Simulation summary

[HSE06] ordered In₀.₇₅Al₀.₂₅As in P4̄3m, cubic: calculated band gap = 1.03 eV
[r2SCAN] S1 Se4 in P3₂21, trigonal: shear modulus = 7 GPa, Young's modulus = 18 GPa
[r2SCAN] Mo2 Ta1 W2 in P4/nmm, tetragonal: volume = 16.1 Å³/atom
[r2SCAN] Ge1 O6 Ti2 in P1̄, triclinic, (100) facet: surface energy = 0.83 J/m2
[HSE06] lanthanum tantalate (LaTaO₄) in P2/c, monoclinic: static dielectric constant = 16.4 [experimental value: LaTaO4 (monoclinic P21/c): static permittivity = 21.2 (ceramic, 300 K, infrared reflectivity fit)]
[r2SCAN+rVV10] Mg2ScTe4 in R-3m: density = 4.84 g/cm³, energy above competing phases = 208 meV/atom, cohesive energy = 3.43 eV/atom, states at Fermi level = 0.31 per eV per atom
[the study of doping limits (r2SCAN+rVV10, against HSE06's band edges)] Bi9 La3 N4 O28 in Pmm2, orthorhombic: n-type doping limit below the conduction-band bottom = 1.38 eV
[r2SCAN+D4] ScI2 in P-3m1: formation energy = -1.29 eV/atom
[r2SCAN+rVV10] Au1 Bi1 Pd1 in P6₃/mmc, hexagonal: magnetic moment = 0.00 μB/atom
[r2SCAN] Dy2S3 in Pnma, (101) surface: surface energy = 0.64 J/m2
[r2SCAN] B2 TiOs in Pm-3m: formation energy = -0.81 eV/atom
[r2SCAN] Hf2 In1 S6 Sb1 in P3̄1m, trigonal, (0001) facet: ionization potential = 5.11 eV
[an estimate of Ce³⁺'s light (r2SCAN+U ΔSCF and a learned potential's force constants, scaled to measurement)] CaAl2SiO6 in P21/c: estimated energy of Ce³⁺'s 5d-4f emission = 3.25 eV
[r2SCAN] Ba3 Ir4 O24 Rb1 Sr4 Ta4 in P4̄3m, cubic: bulk modulus = 195 GPa
[PBEsol] Al23 B48 Lu1 in R3̄m, rhombohedral, (011̄2) facet: surface energy = 1.85 J/m2
[r2SCAN+rVV10] F4 Pr2 Te1 in R3̄m, rhombohedral: volume = 17.3 Å³/atom